DFT results

crystal	symmetry	case	experimental value	functional	remark	result
LaMo11Ir4	No. 1	middle one of the dopant pairs	-	HSE12s	doubtful: it includes the strain energy of another functional's geometry	pair binding energy (negative = bound) -1.813 eV
CoAuIn3	No. 156	(11-20) face, d_slab = 6.7 Å	-	r2SCAN	-	average DOS within approximately ±0.2 eV of the Fermi level 0.605 states/eV per atom
BaPd2Al5	No. 71	(0 1 0) face, d_slab = 11.0 Å	-	HSE06	doubtful: it includes the strain energy of another functional's geometry	γ_surf 1.2 J/m2
Lu2Si2O7 (lutetium pyrosilicate)	No. 92	-	Lu2Si2O7 (C2/m): optical gap = 7.15 eV (10 K, exciton peak in synchrotron VUV luminescence excitation)	HSEsol	-	calculated widest band gap in the vicinity of the Fermi level 6.859 eV; calculated energy of the lowest unoccupied state relative to the highest occupied state 6.859 eV
D024 TiPt3	-	Ga on the Pt site (Ga_Pt) (site 1 of 2), 1 of 24 replaced	-	MACE-MPA-0 (machine-learned potential)	-	substitution energy 0.0 eV
Pt2GaSi	No. 11	-	-	HSE12s	-	average DOS within approximately ±0.4 eV of the Fermi level 0.183 states/eV per atom
Rh3Ge2	No. 164	Al on the Ge site (Al_Ge), 1 of 12 replaced	-	r2SCAN	doubtful	average DOS within approximately ±0.4 eV of the Fermi level 0.320 states/eV per atom
MgY2Cu2	No. 127	(1 0 0) face, d_slab = 7.6 Å	-	r²SCAN+SOC	-	calculated electronic band gap 0.0 eV